C6H12O (Pc): calculated and measured properties

### Volume
| source | value | notes |
|---|---|---|
| r2SCAN+rVV10 | 7.43 Å³/atom | calculated |
| measured | 7.78 Å³/atom | 2 K, diffraction |